Calculated properties

[PBEsol] gamma-CuI (space group F-43m) (remark: without LO-TO splitting): ω_max(Γ) = 144 cm^-1; vs lab value: highest zone-centre phonon = 133.3 cm⁻¹ (zinc blende (gamma), single crystal, 10 K, first-order Raman scattering)
[PBE] double perovskite Ba2MgWO6 (space group Fm-3m) (remark: without LO-TO splitting): ω_max(Γ) = 778 cm^-1; vs lab value: highest zone-centre phonon = 807 cm⁻¹ (300 K, Raman spectroscopy)
[revTPSS] monoclinic ZrS3 (space group P21/m) (remark: it relaxed far from the starting structure; without LO-TO splitting): ω_max(Γ) = 521 cm^-1; vs lab value: highest zone-centre phonon = 527 cm⁻¹ (298 K, Ag mode, Raman)
[LDA] rock-salt NaI (remark: without LO-TO splitting): ω_max(Γ) = 131 cm^-1; vs lab value: NaI (Fm-3m): highest zone-centre phonon = 115 cm⁻¹ (film, far-infrared transmission)
[HSE06] kyawthuite (BiSbO4) (space group C2/c) (remark: without LO-TO splitting): ω_max(Γ) = 801 cm^-1; vs lab value: highest zone-centre phonon = 783 cm⁻¹ (powder, Raman)
[B3LYP] tetragonal BiOI (space group P4/nmm) (remark: it relaxed far from the starting structure; without LO-TO splitting): ω_max(Γ) = 474 cm^-1
[LDA] galena (PbS) (space group Fm-3m) (remark: without LO-TO splitting): ω_max(Γ) = 78 cm^-1; vs lab value: highest zone-centre phonon = 65.04 cm⁻¹ (300 K, zone-centre TO phonon)
[LAK] rock-salt LiCl (space group Fm-3m) (remark: without LO-TO splitting): ω_max(Γ) = 183 cm^-1; vs lab value: LiCl (Fm-3m): highest zone-centre phonon = 201 cm⁻¹ (film, far-infrared transmission)